Calculated properties

* CsGeB3O7 (Pna21): PBE+D3 volume 14 Å^3/atom [experiment: volume = 13.69 Å³/atom (293 K, diffraction)]
* Zr2Ga (I4/mcm): GGA-PBE magnetization M 0.0 μB per atom